* CdNiLaSi (Cmmm): DFT-PBE volume 21 Å^3/atom
* InSb-I: DFT-r2SCAN (remark: doubtful: the gap is so narrow that the bands may be crossed or inverted) computed E_g (direct) 0.131 eV; vs expt.: band gap 0.17 eV (zincblende, 300 K)
* Sc₂YLaO₆ (Cm): DFT (LDA) volume 13 Å^3/atom
* WIrO₅ (Amm2): DFT-PBE (remark: doubtful: it includes the strain energy of another functional's geometry) formation enthalpy -1.4 eV/atom
* IrCuAl4 (P4/mmm): DFT-PBEsol formation enthalpy -0.3 eV/atom
* GaPtLi₂ (F4̄3m), -1.5% equibiaxial strain in (110): DFT-r2SCAN DOS within ~0.2 eV of E_F 0.318 states/eV per atom, mean magnitude of the group velocity on the Fermi surface 9.128 10⁵ m/s
* Co₆Fe₆EuC₆ (R3̄m): PBE+U formation enthalpy 0.1 eV/atom
* TiS₂ (P3̄m1), (0001)-plane biaxial strain: +2.4%, cell clamped out of plane: GFN1-xTB (tight binding) (remark: doubtful: it relaxed to a cell whose proportions differ from the given one's by over 8%) DOS within ~0.2 eV of E_F 0.428 states/eV per atom, mean magnitude of the group velocity on the Fermi surface 0.971 10⁵ m/s, E(ε) − E(0) 8.511 meV per atom, average in-plane normal stress (+ tensile, − compressive) 2.996 GPa
* cubic NbKO₃, [111] axis strained uniaxially by +1.2%: GW (G₀W₀@PBE) computed E_g (direct) 3.042 eV
* AgIrMoW (Pmm2), [100] axis strained uniaxially by +0.8%: DFT (LDA) volume 15 Å^3/atom
* Sc3FeC4 (Immm): DFT (LDA) volume 11 Å^3/atom; vs expt.: volume 11.16 Å³/atom (293 K, diffraction)
* B1 CdS: TPSS (remark: doubtful: it includes the strain energy of another functional's geometry) E − E_ZB 62.05 meV per atom
* GaInAsSb (R3m): PET-MAD-S 1.6 (machine-learned potential) volume 29 Å^3/atom
* Hg4S3Te (I-42m), -1.2% biaxial strain in the (001) plane: DFT-PBE computed E_g 0.0 eV
* L11 PtCo: SCAN net magnetic moment μ 1.1 μ_B/atom; vs expt.: PtCo (tetragonal, P4/mmm): saturation moment per atom 1.18 μB
* Ga₂InAsSb₂ (I4̄m2): DFT-PBE formation enthalpy -0.2 eV/atom
* AlGa₃In₂As₆ (P3m1), +1% equibiaxial strain in (0001): PBE0 computed E_g (direct) 1.431 eV
* Zn₃HgS₂Se₂ (Cm): DFT-PBEsol computed E_g 0.4 eV
* ZnHgCdTe₃ (P3m1), -3.6% equibiaxial strain in (0001): optB88-vdW computed E_g 0.0 eV
* ZnGa2S4 (Cccm): DFT-PBEsol mass density 4.107 g/cm³, nearest-neighbor distance averaged over all atoms 2.360 angstrom, lattice parameter along the a axis 6.020 angstrom, b-axis length 9.675 angstrom, lattice parameter c 9.250 angstrom, average Zn-site bond length (8 nearest neighbors) 2.819 angstrom; vs expt.: ZnGa2S4 (phase not stated): density 3.8 g/cm³ (defect chalcopyrite structure uncertain)
* TiO₂ (P3₁21): HSEsol computed E_g 4.9 eV; vs expt.: TiO2 (phase not stated): band gap 3.2 eV (bulk)
* WGeSi (Cm): SevenNet-l3i5 (machine-learned potential) formation enthalpy -0.1 eV/atom
* PtS (P42/mmc), +0.5% biaxial strain in the (100) plane: GFN1-xTB (tight binding) (remark: without LO-TO splitting) ω_max(Γ) 369 cm⁻¹
* RuMo (P4/mmm), lattice parameters set to TaRu values: DFT-PBE DOS within ~0.2 eV of E_F 1.670 states/eV per atom, mean magnitude of the group velocity on the Fermi surface 3.839 10⁵ m/s
* HfZrS3Se (P3m1), +3.6% biaxial strain in the (0001) plane, other dimensions held: GW (G₀W₀@PBE) computed E_g 1.6 eV
* Pb3SSe2 (Immm), +1.2% biaxial strain in the (001) plane: DFT-PBE longest S bond length in the first coordination shell 3.115 angstrom, strain perpendicular to the (001) plane -0.857 %
* CuAu-ordered GaSb₀.₅As₀.₅ (P4̄m2): DFT-r2SCAN θ_D from the mean sound velocity 307.7 K
* Hg₂PF (R3m), under an applied pressure of 1.5 GPa: DFT-PBEsol lattice parameter along the a axis 4.206 angstrom, lattice parameter c 17.38 angstrom, mass density 8.443 g/cm³, nearest-neighbor distance averaged over all atoms 2.444 angstrom, minimum first-shell distance around P 2.431 angstrom, longest P bond length in the first coordination shell 2.440 angstrom
* GaAl3N4 (Cm), -2.25% biaxial strain in the (001) plane: PW91 hole conductivity effective mass (directional harmonic mean) 0.677 m_e
* ordered Cd₀.₅Zn₀.₅S (P3m1), +2.4% equibiaxial strain in (101̄0): PET-OMat-S (machine-learned potential) volume 24 Å^3/atom
* SnGeSi₂O₈ (Immm), [100] axis strained uniaxially by -2%: DFT-r2SCAN longest Ge bond length in the first coordination shell 2.012 angstrom, average strain perpendicular to the loading direction 0.640 %
* ZrNbSiN (R3m): MACE-MPA-0 (machine-learned potential) bulk modulus K 123 GPa